At the SevenNet-0 (machine-learned potential) level, LiIn5S4Se4 (space group P-42m) shows an elastic constant C44 of 14.03 GPa, a ν_VRH of 0.265, a polycrystalline P-wave velocity of 2.998 km/s, a speed of sound (shear waves, polycrystal) of 1.694 km/s and a Debye temperature ΘD from the average sound velocity of 184.8 K. According to DFT (r2SCAN), rhombohedral Sr₄HgPb₂ (space group R3̄m, No. 166) has an average volume per atom of 37.8 Å^3/atom. According to DFT (PBEsol), In2Te (space group Cmcm) (at 4 GPa) has a calculated energy gap of 0.00 eV. According to evGW0@r2SCAN, Li2TiF6 (space group P42/mnm) has a calculated minimum vertical band gap of 9.529 eV. According to BEEF-vdW, orthorhombic Sr₂CuO₃ (space group Immm, No. 71) (+3% biaxial strain in the (100) plane, other dimensions held) has a density of states N(E) averaged over approximately EF ± 0.2 eV of 0.139 states/eV per atom, a strain energy of 19.47 meV/atom and an average in-plane normal stress (+ tensile, − compressive) of 6.551 GPa. According to EAM (force field), tetragonal PtCo₂Ni₉ (space group P4/mmm, No. 123) (at 4 GPa) has an elastic constant C44 of 123.2 GPa, a ν_VRH of 0.327, a polycrystalline P-wave velocity of 5.426 km/s, a speed of sound (shear waves, polycrystal) of 2.751 km/s and a Debye temperature ΘD from the average sound velocity of 414.2 K. At the optPBE-vdW level, monoclinic C₆H₂₁GaN₃P (space group Cc, No. 9) (remark: doubtful) shows a mh* (harmonic average over directions) of 6.440 m_e. According to DFT (r2SCAN), triclinic Sn₄Ge₁₀SiC (space group P1, No. 1) (-0.75% biaxial strain in the (001) plane) has a strain energy of 1.217 meV/atom and an average in-plane normal stress (+ tensile, − compressive) of -1.033 GPa. At the BEEF-vdW level, ZnCdSn4O6 (space group Pm) (at 5 GPa) shows a calculated energy gap of 0.87 eV. According to DFT (r2SCAN), RhSn (space group Pnma) (-2.4% biaxial strain in the (100) plane) has an average volume per atom of 18.4 Å^3/atom. In experiments on unstrained RhSn (P213), the volume is 16.90 Å³/atom (diffraction). At the hybrid DFT (HSE06) level, tetragonal CoNi₂Cu₂Al₅ (space group P4mm, No. 99) shows a density of states N(E) averaged over approximately EF ± 0.2 eV of 0.195 states/eV per atom, a degree of spin polarisation around EF of -7.25 %, a Hill shear modulus of 82.79 GPa, an E_Hill of 208.3 GPa, an elastic constant C11 of 210.5 GPa and an elastic constant C12 of 118.8 GPa. At the SevenNet-l3i5 (machine-learned potential) level, tetragonal WCr₂PtC (space group P4/mmm, No. 123) (-0.5% biaxial strain in the (001) plane) shows a strain energy of 0.979 meV/atom and an average in-plane normal stress (+ tensile, − compressive) of -2.518 GPa. At the TM level, hexagonal TaNbIr₆ (space group P6̄m2, No. 187) (+4.5% biaxial strain in the (0001) plane, other dimensions held) shows a density of states N(E) averaged over approximately EF ± 0.2 eV of 0.430 states/eV per atom, a strain energy of 135.2 meV/atom and an average in-plane normal stress (+ tensile, − compressive) of 29.02 GPa. According to SevenNet-0 (machine-learned potential), tetragonal Mn₂Cu₉Sb (space group P4/mmm, No. 123) (remark: without LO-TO splitting) has an ω_max(Γ) of 226 cm⁻¹. At the OFR2 level, monoclinic Co₃Ni₅B₈ (space group Cm, No. 8) (remark: doubtful: the average over energy may be far from the value at the Fermi level itself, and can even change the other way) shows a density of states N(E) averaged over approximately EF ± 0.4 eV of 0.485 states/eV per atom. According to PET-OMAD-S (machine-learned potential), orthorhombic Y₄SeS₃ (space group Cmmm, No. 65) has an average volume per atom of 21.0 Å^3/atom. According to DFT (PBEsol), MgCdSe2 (space group P4/mmm) has an elastic constant C33 of 126.0 GPa, an elastic constant C44 of 32.93 GPa, a ν_VRH of 0.276, a polycrystalline P-wave velocity of 4.551 km/s, a speed of sound (shear waves, polycrystal) of 2.530 km/s and a Debye temperature ΘD from the average sound velocity of 301.9 K. According to PET-OMAD-S (machine-learned potential), orthorhombic Ga₅Al₃AsSb₇ (space group Pmm2, No. 25) has a Debye temperature ΘD from the average sound velocity of 258.2 K. According to r2SCANh, wurtz-stannite Cu₂ZnGeSe₄ (+1.6% biaxial strain in the (100) plane) has a calculated minimum vertical band gap of 0.751 eV. When unstrained Cu2ZnGeSe4 (I-4) is measured, the band gap is 1.38 eV (powder, diffuse reflectance). According to rev-vdW-DF2, orthorhombic PtSi₂ (space group Pnnm, No. 58) has a B0 of 150 GPa. At the DFT (r2SCAN) level, monoclinic MgCd₂Sc₆Al₃ (space group C2/m, No. 12) shows a calculated energy gap of 0.00 eV. According to DFT (r2SCAN), tetragonal CrAl₃ (space group I4/mmm, No. 139) (-1% uniaxial strain along [001]) (remark: not the ground state) has a density of states N(E) averaged over approximately EF ± 0.2 eV of 0.315 states/eV per atom, a degree of spin polarisation around EF of -16.31 % and a highest spin moment of any atom of 2.826 μ_B. At the GW (G0W0 from r2SCAN) level, cubic antiperovskite Ca₃SnO (+1.5% biaxial strain in the (110) plane, other dimensions held) shows a calculated minimum vertical band gap of 0.795 eV. According to BEEF-vdW, tetragonal PbCdTe₂ (space group P4/mmm, No. 123) has an average volume per atom of 30.9 Å^3/atom.